First-principles data

At the DFT-LDA level, a neutral Cd self-interstitial in brucite-type H2CdO2 (under +1% of biaxial strain in the (0001) plane (on the ordered crystal's own axes), 45-atom cell) shows a calculated largest gap near EF of 1.249 eV and a calculated E_gap (HOMO-LUMO) of 1.249 eV. In the lab, H2CdO2 (P-3m1) shows a band gap of 4.45 eV (nanostructure, 40 nm, optical absorption).

According to GGA-PBEsol, a monoclinic ordered NiGe0.5Si0.5(1 0 0) slab in P21 (4.6 Å film) has a surface formation energy of 0.89 J/m2.

At the PBE+D3(BJ) level, a two-dimensional crystal of monoclinic Ta2WS6 in Cm (2 layers) shows a mean distance to the closest neighbouring atom of 2.430 angstrom, an out-of-plane distance between the outermost atoms of 9.085 angstrom and a mean layer spacing of 5.952 angstrom.

At the r²SCAN level, a hexagonal TaVN2(11-20) slab in P-6m2 (4.3 Å film) shows a density of electronic states g(E) within roughly 0.2 eV on either side of the Fermi level of 0.322 states/eV per atom, a spin polarisation of the electronic states near the Fermi level of 30.24 % and a maximum spin magnetic moment on a single atom of 1.104 μ_B.